CuAu-ordered GaAlN2 (P-4m2), N on Ga's site, in the growth that favours it most by r2SCAN with HSE06 band edges -> defect formation energy with E_F halfway between the VBM and CBM 9.21 eV
ramsdellite TiO2, (001) face, outermost layer O, subsurface O and Ti, from the bulk band edges by DFT-HSE06 -> ionization energy 8.59 eV; vs experiment: TiO2 (P42/mnm): ionisation energy 7.36 eV (single crystal, (001) face, photoelectron spectroscopy)
Mn3Nb(PO4)6 (R3) by DFT-r2SCAN -> volume per atom 12.4 A^3/atom
Co2VGa (Fm-3m), (100) surface, ending in half a plane of Co over VGa by DFT-r2SCAN -> surface energy γ 3.00 J m⁻²
HfZrO4 (Pc), complex formed by a missing Hf atom and a missing O atom, ordered alloy phase by DFT-r2SCAN (remark: v_Hf–v_O(-4) may not be converged) -> metastable (−4/−5) level relative to the valence band maximum 4.76 eV
La4MgIr (F-43m), neutral missing Ir atom, Ir-rich limit by DFT-r2SCAN -> formation energy 2.74 eV
PtCrSe4 (C2/m) by r2SCAN+rVV10 -> exfoliation energy per unit area 28.6 meV Å⁻², exfoliation energy E_exf 111 meV atom⁻¹, rigid-layer exfoliation energy 37.4 meV Å⁻², exfoliation energy from a more stable stacking 29.3 meV Å⁻², Fermi-level DOS of the isolated layer 0.41 per eV per atom
BiAsO4 (P21/c), Mo on As's site by DFT-HSE06 -> (+1/−1) level relative to the valence band maximum 3.30 eV, (+1/−1) level's depth below the conduction band minimum 1.52 eV, (−1/−2) level relative to the valence band maximum 3.69 eV, (−1/−2) level's depth below the conduction band minimum 1.13 eV, (−2/−3) level relative to the valence band maximum 4.30 eV, (−2/−3) level's depth below the conduction band minimum 0.52 eV
AgCdInSe3 (Cm), Sn at the In position by DFT-HSE06 -> (+1/0) level relative to the valence band maximum 0.73 eV, (+1/0) level's depth below the conduction band minimum 0.01 eV
BiSiTe3 (P-31m), Si vacancy by r2SCAN+rVV10 with HSE06 band edges (remark: further charges may be stable) -> zero-phonon line energy E_ZPL for capture of an electron by the defect with charge +2 0.97 eV, relaxation energy E_rel (electron capture, initial charge +2) 0.37 eV, average vibrational quantum for electron capture by a centre of charge +2 11 meV, lower-bound estimate of the Huang–Rhys parameter S for electron trapping in charge state +2 33.2, classical ΔE_b for nonradiative electron capture at charge +2 0.24 eV, peak emission energy E_em for electron capture at charge +2 (if radiative) 0.60 eV
C10H18N2O7 (Pc), (010) face, outermost layer H (out of CHO), subsurface O (out of CO), HO (out of H2O), H (out of H2O), CH, C (out of CO), CO (out of CHO) and C by r2SCAN+rVV10 -> isotropic surface stress f (tensile positive) -0.1 N/m
PrTeCl (P4/nmm), (101) surface, ending in Te over Cl by r2SCAN+rVV10 -> surface energy γ 0.72 J m⁻²
C17H15CdNO6 (C2/c), missing H atom, 8f position, fractional coordinates 0.14, 0.41, 0.91, with the compound's decomposition products as reservoirs by r2SCAN+rVV10 with HSE06 band edges -> defect formation energy with E_F halfway between the VBM and CBM 1.72 eV
m-ZrO2, Ga at the Zr position, in the growth limit that most favours this defect by r2SCAN with HSE06 band edges (remark: further charges may be stable) -> defect formation energy ΔH_D,q (q = +1, E_F = E_V) 1.60 eV, defect formation energy ΔH_D,q (q = -1, E_F = E_V) 3.62 eV
Y2MoCrSi2C (Cm), (20-1) face, outermost layer Y, subsurface C by DFT-r2SCAN -> vacuum work function 2.52 eV
K2Cd(SeO3)2 (R-3m), N at the O position, in the growth limit that most favours this defect by r2SCAN with HSE06 band edges -> defect formation energy ΔH_D,q (q = +1, E_F = E_V) 3.04 eV, defect formation energy ΔH_D,q (q = 0, E_F = E_V) 4.11 eV, defect formation energy ΔH_D,q (q = -1, E_F = E_V) 6.38 eV
MgO, complex formed by F at the O position and Ti at the Mg position by DFT-HSE06 -> (+3/+2) level relative to the valence band maximum 2.56 eV, (+3/+2) level's depth below the conduction band minimum 3.98 eV, (+2/+1) level relative to the valence band maximum 4.25 eV, (+2/+1) level's depth below the conduction band minimum 2.29 eV, (+1/0) level relative to the valence band maximum 6.23 eV, (+1/0) level's depth below the conduction band minimum 0.31 eV
PtGaCrO6 (P42nm), (100) face, outermost layer 3 O, subsurface PtGaCr by DFT-r2SCAN -> isotropic surface stress f (tensile positive) 1.1 N/m
Ti3Ni4 (R-3), (14-50) face, outermost layer TiNi, subsurface TiNi2 by DFT-r2SCAN -> surface energy γ 2.00 J m⁻²
InP, migration of the Hf interstitial, 2+ charge state by DFT-HSE06 -> E_mig for 3D diffusion 1.39 eV
ZnGeAsP (I212121), (011) face, outermost layer half a plane of As, subsurface Zn, from the bulk band edges by DFT-HSE06 -> electron affinity 3.23 eV
Tm2Pt (Pnma), (100) face, outermost layer Tm, subsurface Tm and Pt by DFT-r2SCAN -> vacuum work function 2.79 eV
α-Al2O3 (R-3c), complex formed by Ca at the Al position and Cl at the O position by DFT-HSE06 -> (+2/+1) level relative to the valence band maximum 0.31 eV, (+2/+1) level's depth below the conduction band minimum 7.80 eV, (+1/0) level relative to the valence band maximum 0.84 eV, (+1/0) level's depth below the conduction band minimum 7.27 eV
AsO2 (Pnma), (100) face, outermost layer O (out of 3 O), subsurface As, 2 O (out of 3 O) and As, from the bulk band edges by DFT-HSE06 -> electron affinity 4.55 eV
BaMgH4 (Cmcm), (100) surface, ending in BaMgH4 over BaMgH4 by DFT-r2SCAN -> outward relaxation of surface Ba atoms relative to the slab center -0.13 Å, outward relaxation of surface Mg atoms relative to the slab center -0.16 Å
AlCrTaO6 (P42nm), (110) face, outermost layer 3 O, subsurface Al2Cr2Ta2O6, from the bulk band edges by DFT-r2SCAN -> electron affinity 6.45 eV
Y6WO12 (R-3), (0001) surface, ending in 3 O over 3 O and 3 Y, from the bulk band edges by DFT-HSE06 -> ionization energy 7.07 eV
ZnCN2 (I-42d), Mg on Zn's site, in equilibrium with the phases into which the crystal would decompose by r2SCAN with HSE06 band edges (remark: further charges may be stable) -> defect formation energy with E_F halfway between the VBM and CBM 0.34 eV
ErNi2B2 (C2/c), (11-1) face, outermost layer Er, subsurface Ni by DFT-r2SCAN -> isotropic surface stress f (tensile positive) 1.5 N/m
BaY4Si5O17 (P21/m), (100) face, outermost layer 2 O, subsurface Y2O7 by DFT-r2SCAN -> outward relaxation of surface O atoms relative to the slab center -0.02 Å
Sc4C3 (I-43d), B at the C position by r2SCAN with HSE06 band edges -> (0/−1) level relative to the valence band maximum 0.00 eV, (0/−1) level's depth below the conduction band minimum 1.01 eV
CuZn(OH)3Cl (P21/m), (010) face, outermost layer half a plane of H, subsurface half a plane of O, half a plane of Cu, half a plane of O, half a plane of H and ZnOHCl, from the bulk band edges by r2SCAN+rVV10 -> electron affinity 4.44 eV